{"compound": "ordered Cd0.2Hg0.8S", "space_group": "No. 119", "method": "DFT (PBE)", "remark": "without LO-TO splitting", "highest-frequency Γ mode without LO–TO splitting [cm⁻¹]": 257}
{"compound": "(11-20)-oriented CaAl2PbSi surface", "space_group": "No. 156", "system": "4.3 Å thick", "method": "DFT-LDA", "remark": "doubtful: it includes the strain energy of another functional's geometry", "E_surf [J m-2]": 0.8}
{"compound": "(010)-oriented W5Mo surface", "space_group": "No. 65", "system": "8.9 Å thick", "method": "PET-MAD-S 1.6 (machine-learned potential)", "E_surf [J m-2]": 3.4}
{"compound": "zinc blende Si0.5Ge0.5", "system": "As_Ge, 1 in every 16 substituted", "method": "revPBE", "remark": "doubtful: it includes the strain energy of another functional's geometry", "energy of substitution [eV]": 0.8}
{"compound": "(11-20)-oriented ordered AlP0.5As0.5 surface", "space_group": "No. 160", "system": "17.9 Å thick", "method": "HSE06 hybrid DFT", "calculated direct band gap [eV]": 2.163}
{"compound": "TaNbAl6", "space_group": "C2/m", "system": "neutral Nb-on-Al antisite (next to 8 Al, 3 Nb and 1 Ta), 24-atom cell, from the pure elements", "method": "DFT (PBE)", "remark": "doubtful: it includes the strain energy of another functional's geometry", "defect formation enthalpy ΔHf [eV]": 1.9}
{"compound": "Sn3SiGe2C2", "space_group": "No. 156", "method": "DFT-LDA", "density of states N(E) averaged over approximately EF ± 0.4 eV [states/eV per atom]": 0.210}
{"compound": "Co3NiSi8", "space_group": "No. 221", "system": "Zn_Si, 1 in every 16 substituted", "method": "DFT (PBEsol)", "energy of substitution [eV]": 1.2}
{"compound": "Hf2ZrSe6", "space_group": "No. 162", "system": "2D sheet, N = 4 layers", "method": "DFT-LDA", "calculated direct band gap [eV]": 1.117}
{"compound": "MoOSe", "space_group": "No. 198", "method": "r2SCAN+rVV10", "remark": "doubtful: the average over energy may be far from the value at the Fermi level itself, and can even change the other way", "density of states N(E) averaged over approximately EF ± 0.4 eV [states/eV per atom]": 0.817}
{"compound": "RuCo3Ni2", "space_group": "No. 47", "method": "DFT (PBEsol)", "longitudinal wave velocity of the polycrystalline aggregate [km/s]": 6.218, "transverse sound velocity vt of the polycrystalline aggregate [km/s]": 3.288, "θD from the mean sound velocity [K]": 493.2}
{"compound": "Ni2CuSn", "space_group": "Ama2", "system": "(100) surface, 4.2 Å film", "method": "DFT (PBEsol)", "E_surf [J m-2]": 1.4}
{"compound": "CoPt", "system": "(001) film, about 9 Å thick ({10-10} on the underlying hexagonal axes), with Fe for the outermost Pt", "method": "DFT (PBEsol)", "average nearest-neighbor distance [Å]": 2.447, "distance between the outermost atomic planes [Å]": 6.868, "substituent–host NN distance in the slab [Å]": 2.342}
{"compound": "ordered Hf0.5Ti0.5N", "space_group": "No. 187", "method": "DFT (PBEsol)", "unit-cell edge length a [Å]": 3.030, "lattice constant c [Å]": 5.224, "ρ_calc [g/cc]": 10.17, "average nearest-neighbor distance [Å]": 2.168, "shortest interatomic distance [Å]": 2.152}
{"compound": "(010)-oriented CaHgF4 surface", "space_group": "No. 65", "system": "11.1 Å thick", "method": "PET-MAD-S 1.6 (machine-learned potential)", "E_surf [J m-2]": 0.5}
{"compound": "(110)-oriented orthorhombic CrVO4 surface", "space_group": "No. 63", "system": "9.2 Å thick", "method": "DFT (PBE)", "E_vac − E_CBM [eV]": 4.4}
{"compound": "NaInO2", "space_group": "No. 166", "method": "DFT-LDA", "volume [Å^3/atom]": 12}
{"compound": "(100)-oriented orthorhombic BaH2 surface", "system": "9.9 Å thick", "method": "DFT (PBEsol)", "E_surf [J m-2]": 0.4}
{"compound": "LiGaS2", "system": "(11-20)-cut slab, thickness t ≈ 8 Å (ordered-cell indices), O substitution at the outermost S sites", "method": "PBE0@PBE", "calculated band gap Eg [eV]": 4.2}
{"compound": "(11-20)-oriented CaCd2As2 surface", "space_group": "No. 164", "system": "4.4 Å thick", "method": "HSE06 hybrid DFT", "VBM depth below vacuum [eV]": 5.0}
{"compound": "CsTl3Pb4Br12", "space_group": "No. 6", "method": "AM05", "remark": "doubtful", "harmonic average of the effective mass of holes over crystal directions [m₀]": 1.971}
{"compound": "cotunnite (PbCl2)", "space_group": "Pnma", "system": "neutral Pb vacancy, 24-atom cell, Cl-rich", "method": "DFT (PBEsol)", "defect formation enthalpy ΔHf [eV]": 0.5}
{"compound": "CsH2PO4", "space_group": "No. 11", "method": "DFT (PBE)", "volume [Å^3/atom]": 15, "lab value": "volume = 14.67 Å³/atom (diffraction)"}
{"compound": "GeTiO3", "system": "Li_Ge in a sheet, 1 in every 6 substituted", "method": "HSE03", "remark": "doubtful", "calculated largest energy gap near the Fermi level [eV]": 1.415}
{"compound": "ordered Mg0.5Zn0.5O", "space_group": "No. 166", "method": "HSE06 hybrid DFT", "calculated band gap Eg [eV]": 4.1, "lab value": "Mg0.5Zn0.5O (alloy, P63mc): band gap = 4.5 eV (film)"}
{"compound": "(100)-oriented InGaAlSb3 surface", "space_group": "No. 44", "system": "8.9 Å thick", "method": "DFT (PBEsol)", "E_vac − E_CBM [eV]": 4.0}
{"compound": "InGa2Al2N5", "space_group": "Cm", "system": "neutral In-on-Al antisite (site 2 of 2), 30-atom cell", "method": "r2SCAN meta-GGA", "calculated largest energy gap near the Fermi level [eV]": 1.349, "calculated energy of the lowest unoccupied state relative to the highest occupied state [eV]": 1.349}
{"compound": "LaTaO4", "space_group": "No. 36", "system": "P_O (site 1 of 4), 6.25% P substitution", "method": "DFT (PBEsol)", "total spin moment per cell [Bohr magnetons]": 1, "maximum local spin moment [Bohr magnetons]": 0.287}
{"compound": "ScBiAl2O6", "space_group": "No. 146", "method": "DFT (PBE)", "static relative permittivity": 29}
{"compound": "ordered WSe0.25Te1.75", "space_group": "No. 6", "method": "r2SCAN+rVV10", "E_f [eV/atom]": -0.1}
{"compound": "Cd5HgS6", "space_group": "No. 156", "system": "P_S (site 1 of 6), 1 in every 18 substituted", "method": "r2SCAN meta-GGA", "energy of substitution [eV]": 2.7}
{"compound": "Cs4Ga3BSe12", "space_group": "No. 1", "method": "DFT (PBE)", "volume [Å^3/atom]": 34}